Calculated properties

Li2FeCoO4(010) slab [C2/m, No. 12], t_film = 4.2 Å | GGA-PBEsol | largest local spin magnetic moment μ_spin: 2.734 μB
ordered SnS1.5Se0.5 [Cm, No. 8] | PBE+D3(BJ) | average layer spacing d_avg: 5.871 Å
CaMg9Fe2 [P6/mmm, No. 191] | MACE-MPA-0 (machine-learned potential) | Hill-averaged shear modulus GH: 20.13 GPa | Hill-averaged Young's modulus: 50.80 GPa | elastic stiffness coefficient c11: 72.97 GPa | elastic stiffness coefficient c12: 20.58 GPa | elastic stiffness coefficient c13: 24.10 GPa | elastic stiffness coefficient c33: 43.72 GPa
Sb2SeTe2 [R3m, No. 160], 2D form, 2-layer | r2SCAN+D3(BJ) | theoretical energy band gap: 0.50 eV [experiment: bulk Sb2SeTe2 (alloy, R-3m): band gap 0.24 eV (300 K, infrared transmission)]
ordered Zr0.5Ti0.5Si2 [Pmmn, No. 59] | LDA (VWN) | average DOS within approximately ±0.4 eV of the Fermi level: 0.263 states/eV per atom
NbTa2O6(10-10) slab [P-3m1, No. 164], t_film = 12.6 Å | GGA-PBE | specific surface energy: 0.22 J/m^2
Ni2PdAu [Pmm2, No. 25] | GGA-PBE | unit-cell parameter a: 2.754 Å | lattice constant b: 4.303 Å | cell parameter along the c axis: 4.751 Å | ρ: 12.41 g/cm³ | ⟨dNN⟩: 2.643 Å | mean Ni–neighbor distance (12 nearest neighbors): 2.712 Å
loellingite FeAs2, sulfur atom occupying an arsenic lattice site, site fraction 1/16 | GGA-PBEsol | unit-cell parameter a: 5.210 Å | lattice constant b: 5.882 Å | cell parameter along the c axis: 2.863 Å | doped-site bond distance d_avg, averaged over the 4 nearest neighbours: 2.305 Å | volume change per atom: -0.560 %
CdCl2-type CoCl2, 2D form, 2-layer | WC | largest local spin magnetic moment μ_spin: 2.445 μB
In5GaTe4Se2, 2D form | GGA-PBE (remark: doubtful: it includes the strain energy of another functional's geometry) | E_form: -0.40 eV/atom
ordered Hf0.5Zr0.5S2 [C2/m, No. 12], 2D form, 2-layer | HSE06@PBE | theoretical energy band gap: 1.98 eV
InBPAs(11-20) slab [P3m1, No. 156], t_film = 7.4 Å | r2SCAN meta-GGA | IP: 5.03 eV
PdTa2S2Se4, 2D form | GGA-PBE | unit-cell parameter a: 3.358 Å | lattice constant b: 9.561 Å | ⟨dNN⟩: 2.490 Å | geometric thickness (center to center of the outermost atoms): 3.723 Å | mean Pd–neighbor distance (4 nearest neighbors): 2.448 Å
Y3ScO6 [P3m1, No. 156], fluorine atom occupying an oxygen lattice site (next to 4 Y), site fraction 1/18 | HSEsol | theoretical max. energy gap near EF: 5.193 eV | theoretical energy of the lowest unoccupied state relative to the highest occupied state: 0.000 eV
In2TeSe [R3m], sheet, 2 layers | DFT-LDA | theoretical energy band gap: 0.69 eV
Ti3CrN4 [Pm-3m, No. 221], bismuth atom occupying a chromium lattice site, site fraction 1/4 | LAK | average DOS within approximately ±0.4 eV of the Fermi level: 0.365 states/eV per atom | spin polarisation near the Fermi level: -7.37 % | total spin magnetic moment of the cell: 7.666 μB | largest local spin magnetic moment μ_spin: 2.751 μB
rutile-type RhO2(001) slab, t_film = 7.7 Å | GGA-PBEsol | average DOS within approximately ±0.2 eV of the Fermi level: 0.878 states/eV per atom
delta′-Ti2N [I41/amd], (001) surface, 11.0 Å film | optB86b-vdW | average DOS within approximately ±0.2 eV of the Fermi level: 0.610 states/eV per atom
GaAlN2 [P3m1], (11-20) surface, 6.3 Å film | GGA-PBEsol | CBM depth below vacuum: 3.65 eV
Zr2SSe2Te [Pm], sheet, 1 layer | PET-OMat-S (machine-learned potential) (remark: doubtful: it includes the strain energy of another functional's geometry) | E_form: -1.29 eV/atom
hcp Y [P63/mmc], (11-20) surface, 5.4 Å film | DFT-LDA | average DOS within approximately ±0.2 eV of the Fermi level: 2.081 states/eV per atom
NaLaGa8 [C2/m, No. 12] | GGA-PBE | E_form: -0.32 eV/atom
CdHg2Te3(11-20) slab [P3m1, No. 156], t_film = 4.6 Å | DFT-LDA | CBM depth below vacuum: 3.69 eV
Nb2AsP [Imm2], (100) surface, 5.1 Å film | GGA-PBE | specific surface energy: 2.38 J/m^2
PbGe3STe3 [Pm, No. 6] | GGA-PBE (remark: doubtful: it includes the strain energy of another functional's geometry) | E_form: -0.14 eV/atom
Mg4SnSiO8 [F-43m], neutral Si-on-Mg antisite, 28-atom cell, from the pure elements | PET-OMat-S (machine-learned potential) | formation energy: 3.74 eV
ordered Sc0.5In0.5N [Pmm2, No. 25], tin atom occupying an indium lattice site (site 1 of 3), site fraction 1/6 | PET-MAD-S 1.6 (machine-learned potential) | ΔE_sub: 0.20 eV
RuRh [R-3m, No. 166], neutral rhodium-on-ruthenium antisite, 32-atom supercell, Rh-rich conditions | GGA-PBEsol | formation energy: -0.03 eV
Rb2GeSe3 [C2/m, No. 12], iodine atom occupying a selenium lattice site (site 1 of 3), I doping level: 5.56% | HSE06@PBE | theoretical energy of the lowest unoccupied state relative to the highest occupied state: 0.790 eV | largest local spin magnetic moment μ_spin: 0.135 μB
KMg2AsS [I-4m2, No. 119] | GGA-PBE | average volume per atom: 29.9 Å³/atom
NaAg2SbS4 [I-42m], (100) surface, 15.2 Å film | DFT-LDA | IP: 5.61 eV
BiSbSeTe2 [C2/m, No. 12], 2D form, 2-layer | DFT-LDA | IP: 4.99 eV